compound & symmetry & case & functional & remark & mean atomic volume [Å3/atom] & measured \\
\hline
tetragonal Zn2SiO4 (zinc silicate) & I-42d, tetragonal & +1.5% biaxial strain in the (001) plane & DFT (PBE) & - & 11.9 & unstrained Zn2SiO4 (R-3): volume = 12.52 Å³/atom (diffraction) \\
InGaPSb & R3m & -1.5% biaxial strain in the (0001) plane & DFT (PBEsol) & - & 26.4 & - \\
SbB2As3 & P-6m2 & -1% biaxial strain in the (0001) plane & PBE+D3(BJ) & - & 20.3 & - \\
trigonal Cd6Se5Te & P3m1, trigonal & - & SevenNet-0 (machine-learned potential) & - & 31.0 & - \\
rhombohedral SnSSe & R3m, rhombohedral & +1.6% uniaxial strain along [1-100] & DFT (PBE) & - & 27.0 & - \\
orthorhombic GaInSc2N4 & Pmmm, orthorhombic & - & PET-OMAD-S (machine-learned potential) & - & 11.1 & - \\
tetragonal Pb4C3Ge & P-4m2, tetragonal & -1% biaxial strain in the (001) plane & SevenNet-0 (machine-learned potential) & doubtful: it relaxed to a cell whose proportions differ from the given one's by over 8% & 22.3 & - \\
trigonal AlGaP2 & P3m1, trigonal & - & MACE-MPA-0 (machine-learned potential) & - & 20.9 & - \\
trigonal GaAlCu2O4 & P-3m1, trigonal & - & DFT-LDA & - & 10.2 & - \\
monoclinic manganese metavanadate & - & -2% biaxial strain in the (010) plane & DFT (PBEsol) & - & 10.5 & unstrained MnV2O6 (C2/m): volume = 11.39 Å³/atom (diffraction) \\
Pd4GeSi & Pmmn & at 2 GPa & MACE-MPA-0 (machine-learned potential) & - & 14.7 & - \\
rock salt hafnium nitride & - & - & DFT (PBE) & - & 11.7 & volume = 11.53 Å³/atom (diffraction) \\
monoclinic Al2GaAs3 & Cm, monoclinic & Cm order with 44% unlike pairs & r2SCAN meta-GGA & - & 22.8 & - \\
monoclinic Sn2CuCd3O8 & Pm, monoclinic & - & SevenNet-l3i5 (machine-learned potential) & - & 13.0 & - \\
orthorhombic TiZrBa2O6 & Pmm2, orthorhombic & - & DFT (PBEsol) & - & 14.0 & - \\
orthorhombic Sn2Cd3Ag3 & Pmm2, orthorhombic & - & DFT (PBE) & - & 22.0 & - \\
tetragonal HfSnPb2O6 & P4/mmm, tetragonal & - & MACE-MPA-0 (machine-learned potential) & - & 14.1 & - \\
monoclinic AlSc4N5 & C2/m, monoclinic & -2% biaxial strain in the (010) plane & PET-OMat-S (machine-learned potential) & - & 10.6 & - \\
InAlSn2O6 & R3 & - & DFT (PBEsol) & - & 12.3 & - \\
orthorhombic Ru2SrPbO6 & Imm2, orthorhombic & - & revPBE & - & 12.9 & - \\
ZrWC2 & P-6m2 & - & DFT (PBE) & - & 11.7 & - \\
Ga2AlNAs2 & Imm2 & - & DFT (PBE) & - & 18.7 & - \\
LaYAl2O6 & P3m1 & - & MACE-MPA-0 (machine-learned potential) & - & 12.0 & - \\
tetragonal AgAuF4 (silver tetrafluoroaurate) & I4/mcm, tetragonal & -1% biaxial strain in the (001) plane & r2SCAN meta-GGA & - & 14.5 & unstrained AgAuF4 (I4/mcm): volume = 15.12 Å³/atom (diffraction) \\